LDA predicts that a (100) slab of marcasite-type nickel diantimonide (5.2 Å film) has a density of states within about 0.2 eV of the Fermi level of 0.752 states/eV per atom. PBE+D3(BJ) gives a sheet of SiTe2 (space group P-3m1) (2 layers) a density of states within about 0.2 eV of the Fermi level of 0.469 states/eV per atom. WC gives HfZr2N3 (space group P-3m1) a density of states within about 0.4 eV of the Fermi level of 0.318 states/eV per atom. PBE gives a (001) slab of sodium orthothiostannate (Na4SnS4) (space group P-421c) (3.5 Å film) an electron affinity of 3.04 eV. PBE+D3(BJ) gives a (110) slab of chalcopyrite TlCuSe2 (8.3 Å film) an ionization potential of 4.88 eV. PBEsol gives a (100) slab of rutile chromium(IV) oxide (space group P42/mnm) (6.6 Å film) a density of states within about 0.2 eV of the Fermi level of 0.412 states/eV per atom, a spin polarisation near the Fermi level of 99.64 % and a largest spin moment on one atom of 2.319 μB. r2SCAN gives a (100) slab of NiCoSi (space group Pmn21) (5.5 Å film) a calculated band gap of 0.00 eV. PBE+D3(BJ) predicts that a substitutional As atom (site 2 of 2) in tellurium (Te) (space group C2) (under +1.5% of biaxial strain in the (11-20) plane, 1 in 24) has a substitution energy of 0.52 eV. PBE predicts that HfGa2-type Al2Ti (remark: doubtful: it includes the strain energy of another functional's geometry) has an energy of formation of -0.43 eV per atom. PBEsol gives a neutral O vacancy (5-fold site) in LuBa2Cu3O6 (space group P4/mmm) (48-atom cell) a density of states within about 0.4 eV of the Fermi level of 0.234 states/eV per atom. PBE gives neutral Li in an interstitial position in B1 barium monosulfide (32-atom cell, Ba-rich) a defect formation energy of 0.52 eV. PBEsol gives a neutral Hf vacancy defect in a sheet of TiZrHfSe6 (36-atom cell) a work function of 6.01 eV. PBE predicts that a (10-10) slab of wurtzite cadmium monosulfide (space group P63mc) (3.6 Å film) has an electron affinity of 3.68 eV. In experiments on CdS (P63mc), the electron affinity is 4.5 eV. PBE gives a neutral N vacancy defect (site 2 of 6) in GaIn5N6 (space group P3m1) (36-atom cell, from the pure elements) a defect formation energy of 1.31 eV. r2SCAN predicts that the (010) surface of beta-PtI2 (space group P21/c) (12.8 Å film) has a calculated band gap of 0.58 eV. rVV10 gives PtSn2S3Se3 (space group Cm) a mean spacing of the layers of 5.728 Å. PBE predicts that a thin film exposing the (100) face of Ni3Fe2 (about 7 Å thick ({211} on the underlying cubic axes)) has a net moment of 1.49 μB per atom. LDA gives face-centered cubic platinum a volume of 14.7 Å³ per atom. As measured, Pt (Fm-3m) has a volume of 15.08 Å³/atom (diffraction). PBE gives the (11-20) surface of HfMoCN (space group P3m1) (7.5 Å film) a density of states within about 0.2 eV of the Fermi level of 0.566 states/eV per atom. HSE06@PBE predicts that a thin film exposing the (100) face of gallium sesquioxide (Ga2O3) (about 12 Å thick, with In for the outermost Ga) has an ionization potential of 7.88 eV. PBEsol gives a thin film exposing the (101) face of zinc gallium sulfide (ZnGa2S4) (about 9 Å thick (on the ordered crystal's own axes), with O for the outermost S) a calculated smallest direct gap of 2.304 eV. PBEsol predicts that a (100) slab of NiCo2Si6 (space group I4/mmm) (7.5 Å film) has a density of states within about 0.2 eV of the Fermi level of 0.515 states/eV per atom. LDA predicts that Ti3CN2 (space group P-3m1) has a density of states within about 0.4 eV of the Fermi level of 0.374 states/eV per atom. PET-OMat-S (machine-learned potential) gives a neutral S vacancy defect in alpha-NaFeO2-type potassium bismuth disulfide (28-atom cell, from the pure elements) a defect formation energy of 2.26 eV.